Calculated properties

| Formula | Space group | System | Method | Remark | V/N [A^3/atom] | experiment |
|---|---|---|---|---|---|---|
| C8H8Br4 | P21/c | +0.75% biaxial strain in the (001) plane | rVV10 | - | 13.1 | unstrained C8H8Br4 (P21/c): volume = 13.40 Å³/atom (173 K, diffraction) |
| CoNiAlSi2 | Cm | - | r²SCAN | - | 12.3 | - |
| NiAs-type BaO | P63/mmc | -1% isotropic strain within the (10-10) plane | r²SCAN | - | 20.3 | - |
| TiSnPtS6 | R3 | +1% isotropic strain within the (0001) plane | r2SCAN+D3(BJ) | - | 20.9 | - |
| VCrB4 | Pmma | - | GGA-PBEsol | - | 7.6 | - |
| cubic perovskite BaFeO3 | - | +2.4% uniaxial deformation along [111] | PET-OMat-S (machine-learned potential) | - | 13.3 | unstrained BaFeO3 (R3m): volume = 13.08 Å³/atom (293 K, diffraction) |
| CdCu7O8 | P3m1 | -1.5% biaxial strain in the (0001) plane | GGA-PBEsol | - | 11.4 | - |
| C4H4O2 | P21 | - | HSE06+D3 | - | 10.2 | volume = 10.67 Å³/atom (226 K, diffraction) |
| NbMoIr6 | P-6m2 | +2.4% uniaxial deformation along [1-100] | r²SCAN | - | 14.9 | - |
| NbMo3SSe7 | P3m1 | - | r2SCAN+rVV10 | - | 20.7 | - |
| ScHfBi | P4/nmm | - | revTPSS | - | 23.5 | - |
| YbPd3B | Pm-3m | - | GGA-PBEsol | doubtful | 14.9 | volume = 13.66 Å³/atom (diffraction) |
| HgInTeI | P3m1 | - | r2SCAN+D3(BJ) | - | 36.8 | - |
| LuAlB2O6 | R-3 | - | MACE-MPA-0 (machine-learned potential) | - | 9.5 | - |
| Na3GaI4 | I4/mmm | -3% uniaxial strain along [110] | GGA-PBEsol | - | 32.7 | - |
| YPt2NiGa4 | R-3m | - | GGA-PBEsol | - | 16.1 | - |
| BaCa3Mg4Bi4H4 | I4mm | - | GGA-PBEsol | - | 22.4 | - |
| Nb2BiS6 | C2/m | -1% isotropic strain within the (001) plane | GGA-PBEsol | - | 22.3 | - |
| La2FeScSe6 | Fm-3m | under 1 GPa | GGA-PBEsol | - | 22.5 | - |
| La3Al15Ti5O37 | Cc | - | MACE-MPA-0 (machine-learned potential) | - | 10.7 | volume = 9.93 Å³/atom (293 K, diffraction) |
| LaGa2 | Fd-3m | - | HSE | - | 21.8 | LaGa2 (P6/mmm): volume = 23.72 Å³/atom (293 K, diffraction) |
| Mo4Ag | I4/m | - | SevenNet-l3i5 (machine-learned potential) | - | 16.3 | - |
| InAl3P2As2 | R3m | - | vdW-DF2 | - | 25.1 | - |
| Fe3GaN | Cmcm | - | HSE | doubtful | 12.3 | - |